At the DFT (r2SCAN) level, V3PdAu2 (space group Pmmn) shows a V/N of 15.5 Å³ per atom.

According to DFT (r2SCAN), ScTiTa2B8 (space group Pmmm, no. 47) has a V/N of 9.1 Å³ per atom.

At the r²SCAN+rVV10 level, TiV2S7 (space group P-1, no. 2) shows a V/N of 18.4 Å³ per atom.

At the DFT (r2SCAN) level, LiHgPb2 (space group R-3m, no. 166) shows a V/N of 27.0 Å³ per atom.

At the DFT (r2SCAN) level, Au2RuO5 (space group Cmmm, no. 65) shows a V/N of 14.4 Å³ per atom.

Experimentally, CuCoO2 (R-3m) has a volume of 10.05 Å³/atom (diffraction). According to r²SCAN+U, CuCoO2 (space group Pca21, no. 29) has a V/N of 13.8 Å³ per atom.

According to r²SCAN+rVV10, BaW2O7 (space group P21/c, no. 14) has a V/N of 13.3 Å³ per atom.

At the DFT (r2SCAN) level, ZnAlGeN3 (space group Pna21, no. 33) shows a V/N of 11.1 Å³ per atom.

When SiO2 (P3221) is measured, the volume is 12.57 Å³/atom (diffraction). At the DFT (r2SCAN) level, SiO2 (silicon(IV) oxide) (space group I-42d, no. 122) shows a V/N of 11.1 Å³ per atom.

At the r²SCAN+U level, Bi2CoMnO6 (space group R3, no. 146) shows a V/N of 12.1 Å³ per atom.

According to DFT (r2SCAN), CaTa2Ni4 (space group P4/mmm, no. 123) has a V/N of 16.8 Å³ per atom.

According to DFT (r2SCAN), MgZr(BO3)2 (space group P312, no. 149) has a V/N of 10.1 Å³ per atom.

According to r²SCAN+rVV10, Mg3BiAs2P (space group P3m1, no. 156) has a V/N of 25.1 Å³ per atom.

According to DFT (r2SCAN), MnMoO6 (space group Pc) has a V/N of 11.8 Å³ per atom.

When LaCoAl4 (Pmma) is measured, the volume is 18.40 Å³/atom (diffraction). According to DFT (r2SCAN), LaCoAl4 (space group Pmma, no. 51) has a V/N of 18.1 Å³ per atom.

At the r²SCAN+rVV10 level, AuScO (space group P4/nmm, no. 129) shows a V/N of 15.3 Å³ per atom.

At the DFT (r2SCAN) level, Ca3IrO6 (space group P21/c) shows a V/N of 12.8 Å³ per atom.

According to r²SCAN+U+rVV10, CrSnF7 (space group P2/c, no. 13) has a V/N of 11.3 Å³ per atom.

At the DFT (r2SCAN) level, GaHfN (space group Pmn21) shows a V/N of 14.2 Å³ per atom.

According to DFT (r2SCAN), Cu3SiO3 (space group P1, no. 1) has a V/N of 12.6 Å³ per atom.

At the r²SCAN+rVV10 level, PtSnS2 (space group Pmn21, no. 31) shows a V/N of 19.2 Å³ per atom.

According to r²SCAN+rVV10, Ge3SiTe5 (space group P-3, no. 147) has a V/N of 28.6 Å³ per atom.

According to DFT (r2SCAN), TiGe3 (space group P21/m, no. 11) has a V/N of 19.4 Å³ per atom.

At the DFT (r2SCAN) level, Li2AlV3S8 (space group C2/m, no. 12) shows a V/N of 17.5 Å³ per atom.

At the r²SCAN+rVV10 level, Bi2HfS5 (space group Pnma, no. 62) (no spin) shows a V/N of 21.6 Å³ per atom.

At the r²SCAN+U level, MgMnFe4O8 (space group R3m, no. 160) shows a V/N of 10.9 Å³ per atom.

According to DFT (r2SCAN), Sr4ScO5 (space group I4/m, no. 87) has a V/N of 18.3 Å³ per atom.

At the r²SCAN+U level, SrMn(CO3)2 (space group P21, no. 4) shows a V/N of 12.0 Å³ per atom.

According to DFT (r2SCAN), Fe2PdAg (space group P4/mmm, no. 123) has a V/N of 14.1 Å³ per atom.

According to r²SCAN+U, La2MgNiO5 (space group P21/m) has a V/N of 13.5 Å³ per atom.

At the DFT (r2SCAN) level, Mg4Hf2TaV2N9 (space group C2/m) shows a V/N of 10.3 Å³ per atom.

According to r²SCAN+rVV10, Rh2Si2Se (space group P21, no. 4) has a V/N of 15.7 Å³ per atom.